First-principles data

wolframite InTaO4 in P2/c, -1% biaxial strain in the (001) plane; HSE12s (remark: without LO-TO splitting); highest zone-center phonon frequency 865 cm-1; vs measured: unstrained InTaO4 (P2/c): highest zone-centre phonon 829 cm⁻¹ (powder, Raman scattering)